When Ga2MgGeN4 (Pmn21) (temperature: 300) is calculated with Boltzmann equation in the hybrid HSE06, the κl,avg (HSE06, T = 300 K) is 94.5 W/m-K, the κL along the lowest-κ direction at room temperature (HSE06, BTE) is 91.40 W/m-K, the κL,max/κL,min at room temperature (HSE06, BTE) is 1.06, the average fractional linewidth Γ/ω at room temperature from the HSE06 phonon BTE is 0.43 % and the coherence (tunnelling) conductivity normalised to total κL at room temperature (HSE06 + BTE) is 0.17 %. When MoBe3N4 (P-43m) (temperature: 300) is calculated with Boltzmann equation in the hybrid HSE06, the κl,avg (HSE06, T = 300 K) is 57.0 W/m-K, the κL along the lowest-κ direction at room temperature (HSE06, BTE) is 56.96 W/m-K, the κL,max/κL,min at room temperature (HSE06, BTE) is 1.00, the average fractional linewidth Γ/ω at room temperature from the HSE06 phonon BTE is 0.41 % and the coherence (tunnelling) conductivity normalised to total κL at room temperature (HSE06 + BTE) is 0.77 %. When Al6Ni5O14 (C2/m) (temperature: 300) is calculated with Boltzmann equation in the hybrid HSE06 (remark: without scattering by spins), the κl,avg (HSE06, T = 300 K) is 13.7 W/m-K, the κL along the lowest-κ direction at room temperature (HSE06, BTE) is 8.97 W/m-K and the κL,max/κL,min at room temperature (HSE06, BTE) is 2.18. When Pt2CdCuO6 (Cmmm) (temperature: 300) is calculated with Boltzmann equation in the hybrid HSE06 (remark: without scattering by spins, k-mesh untested), the κl,avg (HSE06, T = 300 K) is 34.7 W/m-K, the κL along the lowest-κ direction at room temperature (HSE06, BTE) is 21.80 W/m-K and the κL,max/κL,min at room temperature (HSE06, BTE) is 2.47. When NiCl2O6 (P21/c) (temperature: 300) is calculated with Boltzmann equation in the hybrid HSE06 (remark: without scattering by spins), the κl,avg (HSE06, T = 300 K) is 2.3 W/m-K, the κL along the lowest-κ direction at room temperature (HSE06, BTE) is 1.53 W/m-K and the κL,max/κL,min at room temperature (HSE06, BTE) is 1.98. When Ag2BeSiO4 (P1) (temperature: 300) is calculated with Boltzmann equation in the hybrid HSE06, the κl,avg (HSE06, T = 300 K) is 2.19 W/m-K, the κL along the lowest-κ direction at room temperature (HSE06, BTE) is 2.03 W/m-K, the κL,max/κL,min at room temperature (HSE06, BTE) is 1.16, the mean relative phonon linewidth at room temperature (HSE06) is 3.8 % and the coherence (tunnelling) conductivity normalised to total κL at room temperature (HSE06 + BTE) is 29.94 %. We ran Boltzmann equation in the hybrid HSE06 on beta-cristobalite-type GeO2 (I-42d) (temperature: 300) and found that its κl,avg (HSE06, T = 300 K) is 10.2 W/m-K, its κL along the lowest-κ direction at room temperature (HSE06, BTE) is 8.01 W/m-K, its κL,max/κL,min at room temperature (HSE06, BTE) is 1.41, its average fractional linewidth Γ/ω at room temperature from the HSE06 phonon BTE is 1.84 % and its coherence (tunnelling) conductivity normalised to total κL at room temperature (HSE06 + BTE) is 1.98 %. As measured, GeO2 (P42/mnm) has a thermal conductivity of 52.9 W/(m K) (film, 1100 nm, along c, 300 K, time-domain thermoreflectance). When Lu2O4 (P21/c) (temperature: 300) is calculated with Boltzmann equation in the hybrid HSE06, the κl,avg (HSE06, T = 300 K) is 11.9 W/m-K, the κL along the lowest-κ direction at room temperature (HSE06, BTE) is 10.19 W/m-K, the κL,max/κL,min at room temperature (HSE06, BTE) is 1.29, the average fractional linewidth Γ/ω at room temperature from the HSE06 phonon BTE is 1.75 % and the coherence (tunnelling) conductivity normalised to total κL at room temperature (HSE06 + BTE) is 2.04 %. When Ti3FeCu3TbO12 (R-3) (temperature: 300) is calculated with Boltzmann equation in the hybrid HSE06 (remark: without scattering by spins), the κl,avg (HSE06, T = 300 K) is 3.64 W/m-K, the κL along the lowest-κ direction at room temperature (HSE06, BTE) is 3.43 W/m-K and the κL,max/κL,min at room temperature (HSE06, BTE) is 1.09. When SnMnZnN3 (C222) (temperature: 300) is calculated with Boltzmann equation in the hybrid HSE06 (remark: without scattering by spins, k-mesh untested), the κl,avg (HSE06, T = 300 K) is 25.9 W/m-K, the κL along the lowest-κ direction at room temperature (HSE06, BTE) is 21.71 W/m-K and the κL,max/κL,min at room temperature (HSE06, BTE) is 1.33. We ran Boltzmann equation in the hybrid HSE06 on ZnMgS2 (I-42d) (temperature: 300) and found that its κl,avg (HSE06, T = 300 K) is 14.8 W/m-K, its κL along the lowest-κ direction at room temperature (HSE06, BTE) is 14.41 W/m-K, its κL,max/κL,min at room temperature (HSE06, BTE) is 1.08, its average fractional linewidth Γ/ω at room temperature from the HSE06 phonon BTE is 0.97 % and its coherence (tunnelling) conductivity normalised to total κL at room temperature (HSE06 + BTE) is 1.34 %. When Mg2BN2Cl (R-3m) (temperature: 300) is calculated with Boltzmann equation in the hybrid HSE06, the κl,avg (HSE06, T = 300 K) is 8.6 W/m-K, the κL along the lowest-κ direction at room temperature (HSE06, BTE) is 4.98 W/m-K, the κL,max/κL,min at room temperature (HSE06, BTE) is 2.08, the average fractional linewidth Γ/ω at room temperature from the HSE06 phonon BTE is 1.76 % and the coherence (tunnelling) conductivity normalised to total κL at room temperature (HSE06 + BTE) is 2.82 %. We ran Boltzmann equation in the hybrid HSE06 on BeB2O4 (Pc) (temperature: 300) and found that its κl,avg (HSE06, T = 300 K) is 133.4 W/m-K, its κL along the lowest-κ direction at room temperature (HSE06, BTE) is 115.99 W/m-K, its κL,max/κL,min at room temperature (HSE06, BTE) is 1.34, its average fractional linewidth Γ/ω at room temperature from the HSE06 phonon BTE is 0.21 % and its coherence (tunnelling) conductivity normalised to total κL at room temperature (HSE06 + BTE) is 0.15 %. We ran Boltzmann equation in the hybrid HSE06 on YbCaSe2 (R-3m) (temperature: 300) and found that its κl,avg (HSE06, T = 300 K) is 4.2 W/m-K, its κL along the lowest-κ direction at room temperature (HSE06, BTE) is 3.63 W/m-K, its κL,max/κL,min at room temperature (HSE06, BTE) is 1.24, its average fractional linewidth Γ/ω at room temperature from the HSE06 phonon BTE is 1.15 % and its coherence (tunnelling) conductivity normalised to total κL at room temperature (HSE06 + BTE) is 1.61 %. We ran Boltzmann equation in the hybrid HSE06 on LuN (Fm-3m) (temperature: 300) and found that its κl,avg (HSE06, T = 300 K) is 30.4 W/m-K, its κL along the lowest-κ direction at room temperature (HSE06, BTE) is 30.40 W/m-K, its κL,max/κL,min at room temperature (HSE06, BTE) is 1.00, its average fractional linewidth Γ/ω at room temperature from the HSE06 phonon BTE is 1.30 % and its coherence (tunnelling) conductivity normalised to total κL at room temperature (HSE06 + BTE) is 0.51 %. We ran Boltzmann equation in the hybrid HSE06 on CuAl3SiAs4Se (P1) (temperature: 300) and found that its κl,avg (HSE06, T = 300 K) is 11.8 W/m-K, its κL along the lowest-κ direction at room temperature (HSE06, BTE) is 11.46 W/m-K, its κL,max/κL,min at room temperature (HSE06, BTE) is 1.09, its average fractional linewidth Γ/ω at room temperature from the HSE06 phonon BTE is 0.80 % and its coherence (tunnelling) conductivity normalised to total κL at room temperature (HSE06 + BTE) is 0.77 %.